{"formula": "SnGeS2", "sg": "Pmn21", "xc": "DFT-HSE06", "calculated minimum direct band gap [eV]": 1.80, "calculated band gap with SOC [eV]": 1.26, "calculated direct gap Eg,dir with spin-orbit coupling included [eV]": 1.79}
{"formula": "Na2UHfN4", "sg": "P2/m, #10", "xc": "DFT-r2SCAN", "calculated minimum direct band gap [eV]": 1.29, "calculated band gap with SOC [eV]": 0.83}
{"formula": "LiInMo3O8", "sg": "P3m1, #156", "xc": "DFT-HSE06", "calculated minimum direct band gap [eV]": 2.68, "calculated band gap with SOC [eV]": 2.68}
{"formula": "chalcopyrite MgSiAs2", "xc": "GW (G0W0@r2SCAN)", "calculated minimum direct band gap [eV]": 2.17, "Z_VBM": 0.77, "quasiparticle residue at the bottom of the conduction band": 0.79, "calculated band gap with SOC [eV]": 2.13, "calculated direct gap Eg,dir with spin-orbit coupling included [eV]": 2.13, "experiment": "band gap 1.83 eV"}
{"formula": "CsNdO2", "sg": "P63/mmc, #194", "xc": "DFT-HSE06", "remark": "4f levels left out", "calculated minimum direct band gap [eV]": 4.32}
{"formula": "BaTi4O6", "sg": "Pmm2, #25", "xc": "DFT-HSE06", "calculated minimum direct band gap [eV]": 0.63}
{"formula": "K2CoI3Br", "sg": "P21/m, #11", "xc": "r2SCAN+U+rVV10", "calculated minimum direct band gap [eV]": 2.66, "calculated band gap with SOC [eV]": 2.50}
{"formula": "Al2O3", "sg": "P1", "xc": "DFT-HSE06", "calculated minimum direct band gap [eV]": 6.13, "calculated band gap with SOC [eV]": 6.13, "experiment": "Al2O3 (R-3c): band gap 8.8 eV; Al2O3 (α, R-3c): band gap 8.8 eV (direct)"}
{"formula": "ZnMoO4", "sg": "C2/m, #12", "xc": "DFT-r2SCAN", "calculated minimum direct band gap [eV]": 3.88, "experiment": "ZnMoO4 (wolframite, P2/c): band gap 3.22 eV"}
{"formula": "Rb2ThBr5Cl", "sg": "I4mm", "xc": "r2SCAN+rVV10", "calculated minimum direct band gap [eV]": 4.46, "calculated band gap with SOC [eV]": 4.34}
{"formula": "Ca3OSe2", "sg": "C2/c", "xc": "DFT-r2SCAN", "calculated minimum direct band gap [eV]": 3.46}
{"formula": "K2Cr2PuS6", "sg": "C2/m, #12", "xc": "DFT-HSE06", "calculated minimum direct band gap [eV]": 2.32}
{"formula": "MgCd5As2Cl6", "sg": "P-3m1", "xc": "DFT-HSE06", "calculated minimum direct band gap [eV]": 2.82, "calculated band gap with SOC [eV]": 2.69}
{"formula": "BiZn2SbO6", "sg": "R3, #146", "xc": "DFT-HSE06", "calculated minimum direct band gap [eV]": 3.94, "calculated band gap with SOC [eV]": 3.34, "calculated direct gap Eg,dir with spin-orbit coupling included [eV]": 3.71}
{"formula": "Cs3HoSb2", "sg": "Ibam", "xc": "r2SCAN+rVV10", "remark": "4f levels left out", "calculated minimum direct band gap [eV]": 1.11, "calculated band gap with SOC [eV]": 1.08, "calculated direct gap Eg,dir with spin-orbit coupling included [eV]": 1.08}
{"formula": "PdSeS", "sg": "P212121, #19", "xc": "DFT-HSE06", "calculated minimum direct band gap [eV]": 1.54, "calculated band gap with SOC [eV]": 0.81, "experiment": "PdSeS (PdS2 type): band gap 0.65 eV; PdSeS (alloy, Pbca): band gap 0.65 eV"}